According to r²SCAN+rVV10, a 2D slab of tungsten disulfide (WS2) [P63/mmc, hexagonal] (5L) has an electron affinity (EA) of 4.1 eV. As measured, WS2 (R3m) has an electron affinity of 3.62 eV (film, 1 layer, inverse photoemission with UPS).
According to GGA-PBEsol, an ordered TlAl0.5In0.5Se2(100) slab [I-42m, tetragonal] (8.0-Å-thick slab) has an electron affinity (EA) of 4.8 eV.
At the MS2 level, a BC2N(110) slab [P2221, orthorhombic] (10.2-Å-thick slab) shows an electron affinity (EA) of 5.0 eV.
According to LDA, an alpha-gallium(III) oxide(0001) slab (9.0-Å-thick slab) has an electron affinity (EA) of 4.4 eV. Measurements on Ga2O3 (C2/m) find an electron affinity of 4 eV.
According to HSE06@PBE, the (100) surface of InGaN2 [Pmn21] (8.5 Å film) has an electron affinity (EA) of 4.6 eV.
At the GGA-PBE level, a N2OTiZr(010) slab [Cc, monoclinic] (8.1-Å-thick slab) shows an electron affinity (EA) of 3.9 eV.
At the r²SCAN level, a (001) slab of lithium nitride hydride (Li4NH) [I41/a, tetragonal] (9.8-Å-thick slab) shows an electron affinity (EA) of 1.2 eV.
At the HSE06@PBE level, an AlAs3GaIn(11-20) slab [P3m1, trigonal] (8.1-Å-thick slab) shows an electron affinity (EA) of 3.8 eV.